Computed values

compound & symmetry & case & method & formation energy from the elements [eV atom⁻¹] & experimental value \\
\hline
PbPr2O2 & I4/mmm & - & r2SCAN meta-GGA & -2.62 & - \\
ordered LiGa$_{0.5}$Al$_{0.5}$Te$_2$ & I-4 & - & HSE06 hybrid DFT & -0.81 & - \\
ZnCu$_2$SiTe$_2$S$_2$ & C2 & - & r2SCAN meta-GGA & -0.39 & - \\
Ruddlesden–Popper Ti$_3$Gd$_2$Na$_2$O$_{10}$ & - & - & r2SCAN meta-GGA & -3.21 & - \\
Rb2BaBr4 & I-42d & - & r2SCAN+rVV10 & -2.23 & - \\
CdSbSe$_2$Cl & Pnma & - & r2SCAN+rVV10 & -0.72 & - \\
Sn$_2$Li$_2$Se$_3$ & R-3m & - & r2SCAN+rVV10 & -0.82 & - \\
Hf$_6$ON & R-3 & - & optB86b-vdW & -1.24 & - \\
CdPr$_3$N & Pm-3m & - & r2SCAN meta-GGA & -0.79 & - \\
tetraindium tritelluride & Pnnm & - & r2SCAN meta-GGA & -0.40 & formation enthalpy -235.5 kJ/mol, or -0.3487 eV/atom (powder, 298.15 K, bomb calorimetry of the reaction with Te to InTe) \\
Ir4Cu & R-3m & - & r2SCAN meta-GGA & 0.03 & - \\
PtSnTe & Pca21 & - & r2SCAN+rVV10 & -0.58 & - \\
Zr4BN2 & R-3m & - & r2SCAN meta-GGA & -1.35 & - \\
RbSnP & P63mc & - & r2SCAN+rVV10 & -0.45 & - \\
palladium triphosphide & Im-3 & - & r2SCAN meta-GGA & -0.29 & - \\
Cr$_2$SrO$_6$ & C2/m & - & r2SCAN+U & -2.15 & - \\
PbGeSe$_2$ & Pm & - & r2SCAN+rVV10 & -0.40 & - \\
RbW2O6 & R3m & no spin & r2SCAN meta-GGA & -2.31 & - \\
Y3TaPd12 & P4/mmm & - & r2SCAN meta-GGA & -0.79 & - \\
SnHgTl$_2$Te$_4$ & I-42m & - & r2SCAN meta-GGA & -0.30 & - \\
MgCd4O5 & I-4 & - & r2SCAN meta-GGA & -1.50 & - \\
Al$_2$Ag$_5$Mg & Fmm2 & - & r2SCAN meta-GGA & -0.08 & - \\
GaGeO$_3$ & P-31m & - & r2SCAN meta-GGA & -1.80 & - \\
ZnTbRbTe$_3$ & Cmcm & - & r2SCAN+rVV10 & -1.28 & - \\